First-principles data

crystal  space group  theory  remark  result  lab value
NiDyGe  Pnma, orthorhombic  r2SCAN  -  calculated density 9.32 g/cc; signed distance to the hull of all other phases (positive above) -38 meV per atom; DOS at the Fermi level 0.55 per eV per atom  -
P$_4$N$_4$F$_8$  P2$_1$/c, monoclinic  HSE06  -  computed band-gap energy 7.11 eV  -
Cr$_2$HgSe$_3$S  Imm2, orthorhombic  r2SCAN  -  computed band-gap energy 0.10 eV  -
Th3SiBi2  P-3m1  PBEsol  -  E$_f$ -0.64 eV atom⁻¹  -
antifluorite potassium oxide  -  diffusion Monte Carlo on cohesion (with LDA's fixed nodes, against r2SCAN)  -  cohesive energy correction ΔE$_{coh}$ from diffusion quantum Monte Carlo -0.05 eV atom⁻¹  -
TeSe  P1, triclinic  r2SCAN+rVV10  -  shear modulus 14 GPa; E 35 GPa  -
CaAs$_2$ (110)  Pna2$_1$, orthorhombic  r2SCAN  -  surface formation energy 0.31 J m-2  -
hexagonal InErO$_3$  -  HSE06  4f levels left out  computed direct gap E$_g$^dir 3.79 eV  -
In2O(PO4)  C2/m  r2SCAN  -  shear modulus 48 GPa; E 126 GPa  -
Li6Sn2O7  P-1  r2SCAN  -  magnetic moment per atom 0.00 Bohr magnetons per atom  -
biphosphammite (ammonium dihydrogen phosphate)  -  r2SCAN  -  volume per atom 8.6 Å³ per atom  NH6PO4 (P212121): volume = 8.85 Å³/atom (diffraction)
TiHf$_2$C$_3$  Immm, orthorhombic  r2SCAN  -  calculated density 10.38 g/cc; signed distance to the hull of all other phases (positive above) 48 meV per atom; cohesive energy per atom 7.71 eV atom⁻¹; DOS at the Fermi level 0.13 per eV per atom  -
MnNi$_3$Mg$_3$O$_8$ (12-32)  R-3m, rhombohedral  r2SCAN+U  -  surface formation energy 1.81 J m-2  -
Tl$_8$S$_3$I$_2$  C2/m, monoclinic  derived from DFT (r2SCAN)  -  r²SCAN bandgap before the G₀W₀ correction 1.19 eV  -
CuSrSeF  P4/nmm, tetragonal  HSE06  -  computed band-gap energy 2.49 eV  CuSrSeF (P4/nmm): band gap = 2.8 eV (film, UV-vis-NIR optical transmission)
BaMn2Ge2  I4/mmm  r2SCAN  -  calculated density 5.94 g/cc; signed distance to the hull of all other phases (positive above) -60 meV per atom; cohesive energy per atom 3.74 eV atom⁻¹; DOS at the Fermi level 0.18 per eV per atom  -
AlTa$_3$C (210)  Pm-3m, cubic  r2SCAN  -  surface formation energy 2.08 J m-2  -
Fe$_4$ZnMgO$_8$  R3m, rhombohedral  r2SCAN+U  -  magnetic moment per atom 0.71 Bohr magnetons per atom  Mg0.5Zn0.5Fe2O4 (alloy, Fd-3m): saturation moment per atom = 0.7 μB
Pt$_2$Mn  I4$_1$/amd, tetragonal  r2SCAN  -  volume per atom 14.9 Å³ per atom  -
Pt$_6$Ca$_2$Si$_3$ (10-10)  P-62m, hexagonal  r2SCAN  -  surface formation energy 1.23 J m-2  -
silver titanate  C2/c, monoclinic  r2SCAN+rVV10  -  E$_f$ -1.76 eV atom⁻¹  -
BiAlMg$_{14}$  P-6m2, hexagonal  LDA  -  magnetic moment per atom 0.00 Bohr magnetons per atom  -
MgZn3O4  Cm  r2SCAN  -  magnetic moment per atom 0.00 Bohr magnetons per atom  -
Ag$_2$F$_3$ (11-23)  R-3c, rhombohedral  r2SCAN  perhaps lowered by a distortion  surface formation energy 0.16 J m-2  -